Computed values

Formula; Symmetry; Case; Functional; Remark; Result; observed
orthorhombic Ti2CaO4; Cmcm; -0.5% biaxial strain in the (001) plane; PBEsol; -; volume 10.5 Å³ per atom; unstrained Ti2CaO4 (Cmcm): volume = 10.87 Å³/atom (diffraction)
cubic Al2Ir; Fm-3m; +1% uniaxial strain along [111]; HSE06; -; theoretical band gap 0.00 eV; -
Ti2VSn; P42/mmc; -; TM; -; "density of states within about 0.4 eV of the Fermi level 1.255 states/eV per atom; spin polarisation near the Fermi level 0.04 %; largest spin moment on one atom 1.489 μB"; -
rhombohedral Al5Ga2P4As3; R3m; +1% biaxial strain in the (10-10) plane; HSE06; -; "lattice constant c 68.05 Å; density 3.399 g/cm³; mean distance to the nearest neighbour 2.401 Å; shortest distance from As to its first shell of neighbours 2.430 Å; longest distance from As to its first shell of neighbours 2.474 Å; strain normal to the (10-10) plane -0.605 %"; -
Fe2P-type palladium silicide; -; -1.5% uniaxial strain along [11-20]; SevenNet-0 (machine-learned potential); -; volume 14.6 Å³ per atom; unstrained Pd2Si (P-62m): volume = 13.94 Å³/atom (diffraction)
rhombohedral CdZrO3 (cadmium zirconate); R-3; -; PBEsol; -; volume 13.2 Å³ per atom; -
hexagonal ZnMn6Ge; P-6m2; -; PBEsol+DMFT; -; "largest lasting moment of a d shell in the paramagnet 3.347 μB; largest instantaneous moment of a d shell 3.544 μB"; -
CaTiS3; Pm-3m; -; WC; -; "Poisson's ratio (Hill average) 0.338; longitudinal speed of sound in a polycrystal 6.439 km/s; transverse speed of sound in a polycrystal 3.188 km/s; elastic Debye temperature 388.9 K"; -
hexagonal NiCoCr6; P-6m2; -; MEAM (force field); -; "elastic constant C44 26.12 GPa; Poisson's ratio (Hill average) 0.405; longitudinal speed of sound in a polycrystal 5.623 km/s; transverse speed of sound in a polycrystal 2.244 km/s; elastic Debye temperature 332.5 K"; -
hexagonal WSe2 (tungsten diselenide); P-6m2; at 1.5 GPa; r2SCAN+rVV10; -; hole mass (harmonic mean over directions) 0.854 m_e; WSe2 (2H (Bernal-stacked) bilayer, P63/mmc): hole mass = 0.38 m_e (few layers, 2 layers, scanning SET compressibility)
monoclinic SnWTa2S8; Cm; at 1 GPa; r2SCAN+D3(BJ); -; theoretical band gap 0.00 eV; -
tetragonal thallium monosulfide; I4/mcm; -; PBEsol; without LO-TO splitting; top optical phonon 295 cm⁻¹; -